Simulation summary

Formula  Symmetry  Method  Remark  Formation energy from the elements [eV per atom]  lab value
rhombohedral LiHTaNbO6  R3  DFT (PBEsol)  -  -2.33  -
monoclinic Au4InSn  C2  r²SCAN+rVV10  doubtful: it includes the strain energy of another functional's geometry  -0.10  -
rhombohedral K4PbP2  R-3m  SevenNet-l3i5 (machine-learned potential)  -  -0.23  -
rhombohedral PbAl2ZrO6  R32  DFT-LDA  doubtful: it includes the strain energy of another functional's geometry  -3.11  -
Ta2Nb3N5  P-6m2  DFT (PBE)  -  -1.14  -
orthorhombic TiNbN2  Pmm2  MACE-MPA-0 (machine-learned potential)  -  -1.26  -
Fe2Pd  P-6m2  DFT (PBEsol)  -  0.13  -
rhombohedral ScTaPd2Ge2  R3m  DFT (PBE)  -  -0.57  -
orthorhombic Sr2GdSb2As2  Fdd2  PBE+U  -  -0.86  -
γ-TiAl  -  optB88-vdW  -  -0.42  formation enthalpy = -72.7 kJ/mol
rhombohedral ordered Sn0.2Ge0.8Te  R3m  PET-OMat-S (machine-learned potential)  -  -0.14  -
orthorhombic TiSiO4  C2221  PW91  doubtful: it includes the strain energy of another functional's geometry  -2.89  -
D8₈ Mn5Si3  -  WC  doubtful: it includes the strain energy of another functional's geometry  -0.38  formation enthalpy = -48 kcal/mol (D88, 298 K)
trigonal PbSiAs2  P3m1  r²SCAN+D3(BJ)  doubtful: it includes the strain energy of another functional's geometry  0.04  -
monoclinic Cu2In2SSe3  C2  RPBE  doubtful: it includes the strain energy of another functional's geometry  -0.41  -
rhombohedral MgAl2ZrO6  R32  DFT (PBE)  -  -2.97  -
trigonal La2YLuO6  P3m1  r2SCAN meta-GGA  doubtful: it includes the strain energy of another functional's geometry  -3.68  -
SnMgO2  P4mm  r²SCAN+D3(BJ)  -  -1.96  -
GeSi6C7  R3m  DFT (PBE)  -  -0.17  -
monoclinic Ni3PdGeSi3  Pm  PET-OMat-S (machine-learned potential)  -  -0.42  -
hexagonal Ba2Na2CS  P-6m2  r2SCAN meta-GGA  -  -0.29  -
YAlSe3  P63/mmc  DFT (PBEsol)  -  -1.24  -
monoclinic Al4B4N7P  Pm  PET-OMat-S (machine-learned potential)  doubtful: it includes the strain energy of another functional's geometry  -0.78  -
monoclinic Ni4B3  -  DFT (PBEsol)  -  -0.38  Ni4B3 (orthorhombic, Pnma): formation enthalpy = -179.1 kJ/mol (298 K)